Computed values

HSE06+D3 run on Li6TeS2 (P-3m1) finished: calculated direct gap Eg^dir = 3.64 eV, theoretical density = 2.66 g/cm³, energy above the convex hull of competing phases = 39 meV per atom
HSE06 run on Rb2MgBr4 (I4/mmm) finished: calculated direct gap Eg^dir = 5.29 eV, calculated band-gap energy (incl. SOC) = 4.95 eV
HSE06 run on rhombohedral perovskite LAO finished: calculated direct gap Eg^dir = 5.52 eV, calculated band-gap energy (incl. SOC) = 5.48 eV, theoretical density = 6.55 g/cm³, energy above the convex hull of competing phases = -44 meV per atom; vs measured: band gap = 5.6 eV (single crystal, optical measurement), band gap = 5.6 eV (perovskite), density = 6.51 g/cm³ (rhombohedral perovskite)
HSE06 run on KBiTi2O6 (potassium bismuth titanium oxide) (Pma2, orthorhombic) finished: calculated direct gap Eg^dir = 4.07 eV; vs measured: K0.5Bi0.5TiO3 (alloy, P4mm): optical gap = 3.01 eV (ceramic, direct-gap Tauc plot, UV-visible Tauc plot)